First-principles data

r2SCAN-L predicts that RhCu2Ga (space group P4/mmm) has a density of states within about 0.2 eV of the Fermi level of 0.226 states/eV per atom and a mean Fermi velocity of 6.594 10⁵ m/s.
SCAN predicts that Ge3 Si3 Sn2 (space group Amm2) has a volume of 25 Å³/atom.
GFN1-xTB (tight binding) gives As4 In5 Sb1 (space group I-4) a shear modulus (Hill average) of 11.81 GPa, a Young's modulus (Hill average) of 32.81 GPa, an elastic constant C11 of 61.95 GPa, an elastic constant C12 of 40.94 GPa, an elastic constant C13 of 44.17 GPa and an elastic constant C33 of 59.51 GPa.
rVV10 gives Ti4CSb2P (space group P-3m1) a density of states within about 0.2 eV of the Fermi level of 0.711 states/eV per atom.
PET-OMAD-S (machine-learned potential) predicts that Be1 Cd2 Mg1 S1 Se3 (space group Pm) has a shear modulus (Hill average) of 18.82 GPa, a Young's modulus (Hill average) of 50.57 GPa, a Poisson's ratio (Hill average) of 0.344, a longitudinal speed of sound in a polycrystal of 4.135 km/s, a transverse speed of sound in a polycrystal of 2.017 km/s and an elastic Debye temperature of 235.0 K.
HSE06+BSE predicts that Hf1 O5 Y2 (space group C2/c) has a binding energy of the lowest direct exciton of 0.762 eV, an energy of the lowest bright exciton of 5.702 eV and a refractive index at 589 nm with excitons of 2.053.
HSE gives Hf1 Ru1 Ti1 Zn1 (space group I4/mmm) a calculated band gap of 0.0 eV.
PBEsol on HSE06 bands+SOC gives Ge1 Si1 (space group P-6m2) (remark: doubtful) an electron mobility at 300 K (mean over directions) of 249.0 cm²/(V s), an electron mobility at 300 K (in the basal plane) of 270.9 cm²/(V s), an electron mobility at 300 K (along c) of 205.2 cm²/(V s), a hole mobility at 300 K (mean over directions) of 4628 cm²/(V s) and a hole mobility at 300 K (in the basal plane) of 5912 cm²/(V s).
GGA-PBEsol predicts that CaGa4O7 (space group C2/c) has a volume of 14 Å³/atom. In the lab, it shows a volume of 13.36 Å³/atom (diffraction).
HSE predicts that Ca1 Ge1 Ru2 Si1 (space group I4mm) has an elastic constant C33 of 153.4 GPa, an elastic constant C44 of 54.11 GPa, a Poisson's ratio (Hill average) of 0.258, a longitudinal speed of sound in a polycrystal of 5.541 km/s, a transverse speed of sound in a polycrystal of 3.165 km/s and an elastic Debye temperature of 404.6 K.
r²SCAN predicts that Mn3Ga2Al (space group Cmmm) (+1.5% shear strain between [010] and [001]) has a net magnetic moment of 1.4 μB/atom.
v2-sregTM gives C4 Si1 Ta1 Zr2 (space group P3m1) a density of states within about 0.2 eV of the Fermi level of 0.402 states/eV per atom.
HSE gives BaMgPd2Zn2 (space group P-3m1) (+1% biaxial strain in the (11-20) plane, other dimensions held) a calculated band gap of 0.0 eV.
GGA-PBEsol predicts that Cd1 S2 Te3 Zn4 (space group R3m) (under biaxial strain of -1.6% in the (10-10) plane) has a lowest optical phonon at the zone centre (negative if imaginary) of 25.99 cm⁻¹.
r²SCAN gives Ba2CoAl (space group R3m) a density of states within about 0.2 eV of the Fermi level of 1.149 states/eV per atom and a mean Fermi velocity of 2.074 10⁵ m/s.
PET-OMat-S (machine-learned potential) predicts that As1 B1 In1 N1 (space group R3m) (remark: without LO-TO splitting) has a highest zone-center phonon frequency of 918 cm-1.
r²SCAN gives Cd1 Cs1 K1 O2 (space group C2/m) a mean electron effective mass of 0.33 m_e.
GGA-PBEsol predicts that As1 Ga1 In2 Sb2 (space group P3m1) (under biaxial strain of -1.5% in the (0001) plane) has a lowest optical phonon at the zone centre (negative if imaginary) of 23.48 cm⁻¹.
SevenNet-l3i5 (machine-learned potential) predicts that Nb1 Si4 V3 Y4 (space group I-42m) has a bulk modulus of 84 GPa.
r2SCAN+rVV10 predicts that MoIr4Al3 (space group P4/mmm) has a calculated band gap of 0.0 eV.
GGA-PBEsol predicts that Cu2 S3 Ti1 (space group C2/m) has a formation energy of -0.8 eV/atom.
PET-MAD-S 1.6 (machine-learned potential) predicts that P2 Rh3 (space group P-4m2) has a volume of 14 Å³/atom.
GGA-PBEsol predicts that Ni3Ag (space group Pm-3m) (on the lattice of Ni3In) has a density of states within about 0.2 eV of the Fermi level of 1.491 states/eV per atom, a mean Fermi velocity of 2.298 10⁵ m/s, a spin polarisation near the Fermi level of -71.16 % and a largest spin moment on one atom of 0.524 μB.
GGA-PBEsol predicts that Co4 Fe1 Ni1 (space group P3m1) has a transverse speed of sound in a polycrystal of 3.083 km/s and an elastic Debye temperature of 469.9 K.